DFT results

Calculations on AgP2 (P21/c) (-1% biaxial strain in the (100) plane) with r2SCAN yield a longest P bond length in the first coordination shell of 2.682 Å and a perpendicular strain ε⊥ along the (100) normal of 0.702 %.
With PBEsol, we obtain for Ta₂CoAl₃ (R3̄m, No. 166) (+1% uniaxial strain along [11-20]) a calculated electronic band gap of 0.00 eV.
Calculations on MgCdZn2Te4 (Amm2) with GW (G0W0@r²SCAN) yield a calculated minimum direct band gap of 2.331 eV.
With SOGGA11, we obtain for TiV₂Si₂ (P4/mbm, No. 127) a mean atomic volume of 14.5 Å³ per atom.
With r2SCAN, we obtain for NaO (P6₃/mmc, No. 194) (at 3 GPa) a total (electronic + ionic) dielectric constant of 5.6.
With PET-OMAD-S (machine-learned potential), we obtain for ZnTeO₄ (P2/c, No. 13) (on the lattice of ZnWO4) (remark: without LO-TO splitting) an ω_max(Γ) of 757 cm⁻¹.
Calculations on alpha-Ti (+2% uniaxial strain along [0001]) with LDA yield a mean atomic volume of 16.2 Å³ per atom. As measured, unstrained Ti (P63/mmc) has a volume of 17.66 Å³/atom (diffraction).
Calculations on Cd₃Mg₂SeTe₄ (I4̄m2, No. 119) (at 4 GPa) with HSE06 yield a calculated minimum direct band gap of 2.174 eV.
With LDA, we obtain for ordered CdS₀.₅Se₀.₅ (P4̄m2, No. 115) (+3% biaxial strain in the (110) plane) a mean atomic volume of 25.6 Å³ per atom.
Calculations on InGa3BNP4 (Cm) with PET-OMAD-S (machine-learned potential) yield a K0 of 95 GPa.
Calculations on CsNa₂As (Fm3̄m, No. 225) with AM05 yield a formation energy of -0.23 eV per atom.
Calculations on MgVGe (P4/nmm) (at 6 GPa) with r2SCAN yield a lattice constant a of 3.754 Å, a c of 6.695 Å, a ρ_calc of 5.204 g/cm³, an avg. NN distance rNN of 2.592 Å, a smallest first-neighbour distance of vanadium of 2.545 Å and a longest V bond length in the first coordination shell of 2.962 Å.